First-principles data

When BiMn2O5 (Pbam) is calculated with HSEsol, the calculated direct band gap is 2.90 eV. In the lab, BiMn2O5 (Pbam) shows a band gap of 1.2 eV (approximate value).
When monoclinic TiBa2O4 (P21/c) is calculated with B3LYP, the calculated direct band gap is 6.14 eV.
We ran PBE0 on zircon-type TmPO4 (remark: 4f levels left out) and found that its calculated direct band gap is 8.88 eV.
We ran HSEsol on α-InCuSe2 and found that its calculated direct band gap is 0.80 eV. As measured, it has a band gap of 1.04 eV (chalcopyrite, 300 K).
We ran LC-ωPBE on triclinic Rb2In2Te6O16 (P-1) (on the r2SCAN structure) and found that its calculated direct band gap is 9.60 eV.
We ran revPBE on zincblende BeSe and found that its calculated direct band gap is 4.17 eV. Measurements on it find a smallest direct gap of 5.5 eV (zincblende, direct gap at zone centre).
When trigonal CaI2 (P-3m1) is calculated with HSEsol, the calculated direct band gap is 5.20 eV.
When monoclinic Ca4LaO10B3 (Cm) is calculated with rVV10, the calculated direct band gap is 4.11 eV.
When orthorhombic Nd2Te3 (Pnma) is calculated with B3LYP (remark: 4f levels left out), the calculated direct band gap is 1.13 eV. In experiments on Nd2Te3 (Th3P4 type, I-43d), the band gap is 0.6 eV.
When marcasite-type RuAs2 is calculated with HSEsol, the calculated direct band gap is 1.59 eV.
When Ti3O5(OH)2 (C2/m) (on the r2SCAN+rVV10 structure) is calculated with HSE06 with spin-orbit coupling, the calculated direct band gap is 4.83 eV. Experimentally, Ti3O5(OH)2 (layered trititanate, C2/m) has a band gap of 3.65 eV (nanostructure, UV-vis diffuse reflectance).
We ran r2SCAN0 on orthorhombic CrBaO4 (Pnma) and found that its calculated direct band gap is 5.64 eV. In experiments on CrBaO4 (Pnma), the band gap is 2.63 eV.
We ran HSE06 on monoclinic YCl3 (C2/m) and found that its calculated direct band gap is 6.53 eV.
We ran r2SCAN, corrected for spin-orbit coupling on wolframite InTaO4 (P2/c) and found that its calculated direct band gap is 4.44 eV.
When BaEu2ZnO5 (Pnma) is calculated with HSE06+D3, the calculated direct band gap is 3.21 eV.
We ran r2SCAN on Sr(NO3)2 (Pa-3) and found that its calculated direct band gap is 4.40 eV.
We ran HSE06 on monoclinic Bi2O3 and found that its calculated direct band gap is 3.70 eV. In the lab, Bi2O3 (β, tetragonal, P-421c) shows a band gap of 2.58 eV.
We ran HISS on orthorhombic Bi3CsSe5 (Pnma) (on the r2SCAN+rVV10 structure) and found that its calculated direct band gap is 1.80 eV.
When rhombohedral BaLiB9O15 (R-3c) (on the r2SCAN structure) is calculated with DD-r2SCANH with spin-orbit coupling, the calculated direct band gap is 9.90 eV.
When orthorhombic I is calculated with HSE06, the calculated direct band gap is 2.08 eV. Measurements on it find a band gap of 1.3 eV.
We ran r2SCAN0 on monoclinic Sn2K2S5 (C2/c) (on the r2SCAN+rVV10 structure) and found that its calculated direct band gap is 3.51 eV.
When kyawthuite (BiSbO4) (C2/c) is calculated with BEEF-vdW, the calculated direct band gap is 2.44 eV.
When beta-Mg2Si (on the r2SCAN structure) is calculated with PBE0, the calculated direct band gap is 3.16 eV. In the lab, it shows a smallest direct gap of 2.17 eV.
We ran QSGW with the vertex on antifluorite Na2Te (on the r2SCAN+rVV10 structure) and found that its calculated direct band gap is 4.18 eV.
When monazite SmPO4 is calculated with HSE06+D3 (remark: 4f levels left out), the calculated direct band gap is 7.74 eV.
When rocksalt VO (Fm-3m) is calculated with revPBE+D3, the calculated direct band gap is 0.80 eV.
When monoclinic CrPbO4 is calculated with r2SCAN0, the calculated direct band gap is 4.01 eV. Measurements on CrPbO4 (P21/c) find an optical gap of 2.3 eV (at room temperature, by optical absorption, on a natural crystal).
When Ca4Al6WO16 (I-43m) is calculated with LAK, the calculated direct band gap is 4.22 eV.
When double perovskite NbYSr2O6 is calculated with revPBE, the calculated direct band gap is 3.35 eV. Measurements on NbYSr2O6 (P21/c) find a band gap of 3.9 eV (powder, diffuse reflectance).
When cubic AlN (F-43m) is calculated with vdW-DF3-opt2, the calculated direct band gap is 4.15 eV. In the lab, AlN (F-43m) shows a smallest direct gap of 5.93 eV (film, spectroscopic ellipsometry).
We ran PBE0 on monoclinic BiTl2P2S7 (C2/c) (on the r2SCAN+rVV10 structure) and found that its calculated direct band gap is 3.56 eV.
When InPS4 (I-4) is calculated with LAK, the calculated direct band gap is 3.11 eV. As measured, it has a band gap of 3.44 eV.